Computed values

C20H14MnS10 in P-1 / r²SCAN+rVV10 / volume per atom: 13.0 A^3/atom
Pt2GeSn in Fdd2 / DFT-HSE06 / volume per atom: 18.4 A^3/atom
GaBPAs in R3m, -1.2% (0001) biaxial strain / BEEF-vdW / volume per atom: 17.1 A^3/atom
Mn8Ge in I4/mmm, -0.8% (001) biaxial strain / PET-OMat-S (machine-learned potential) / volume per atom: 11.1 A^3/atom
CS2 (carbon disulfide) in Pnma, under 1 GPa / r²SCAN+D3(BJ)-ATM / volume per atom: 23.5 A^3/atom
FeCdGa5 in Ama2 / optPBE-vdW / volume per atom: 17.0 A^3/atom
In3GaAl3P7 in R3m, +2% (0001) biaxial strain / DFT-PBEsol / volume per atom: 23.1 A^3/atom
Mo2O3 (molybdenum(III) oxide) in R-3c, +1% [11-20] uniaxial strain / DFT-PBEsol / volume per atom: 10.4 A^3/atom
Ru2CoAgAl6 in Amm2, under 5 GPa / DFT-HSE06 / volume per atom: 13.3 A^3/atom
V2MoSe6 in P-6m2, -1% [11-20] uniaxial strain / rev-vdW-DF2 / volume per atom: 20.6 A^3/atom
HfCl4 (hafnium tetrachloride) in P2/c, +2% (001) biaxial strain / rev-vdW-DF2 / volume per atom: 27.9 A^3/atom [experiment: unstrained HfCl4 (P2/c): volume = 27.35 Å³/atom (diffraction)]
CuFeBi in P4/nmm, -0.8% [001] uniaxial strain / DFT-PBEsol / volume per atom: 16.7 A^3/atom
Zr3PtS6Se2 in P3m1 / MACE-MPA-0+D3(BJ) (machine-learned potential) / volume per atom: 21.9 A^3/atom
C7H5NO5 in P-1, -0.8% (100) biaxial strain / r²SCAN+rVV10 / volume per atom: 9.4 A^3/atom [experiment: unstrained C7H5NO5 (P-1): volume = 10.21 Å³/atom (298 K, diffraction)]
A15 Mo3Si in Pm-3n / WC / volume per atom: 14.5 A^3/atom [experiment: volume = 14.61 Å³/atom (diffraction)]
CsRbNa2Cd2O4 in C2 / PET-OMat-S (machine-learned potential) / volume per atom: 19.4 A^3/atom
Rb3NaAu2Bi2 in Pm / DFT-r2SCAN / volume per atom: 36.6 A^3/atom
Au2PBi in I-42d / PET-OMAD-S (machine-learned potential) / volume per atom: 23.2 A^3/atom
C14H24Ge2 in C2/m, under 1 GPa / HSE06+D3 / volume per atom: 9.3 A^3/atom
Zn2P2O7 (zinc pyrophosphate) in P2_1/c / MACE-MPA-0 (machine-learned potential) / volume per atom: 11.4 A^3/atom [experiment: Zn2P2O7 (C2/c): volume = 10.96 Å³/atom (diffraction)]
V6AgAu in Pm-3 / DFT-r2SCAN / volume per atom: 14.2 A^3/atom
PbSn2HgSe4 in Imma, Imma order with 46% unlike pairs / DFT-PBEsol / volume per atom: 26.0 A^3/atom
C3H6MoN2O6 in P2_1/m, under 3 GPa / r²SCAN+rVV10 / volume per atom: 9.3 A^3/atom [experiment: C3H6MoN2O6 (P21/m) at ambient pressure: volume = 10.82 Å³/atom (173 K, diffraction)]
CrPTe3 in C2/m, +1% (001) biaxial strain / rev-vdW-DF2 / volume per atom: 27.2 A^3/atom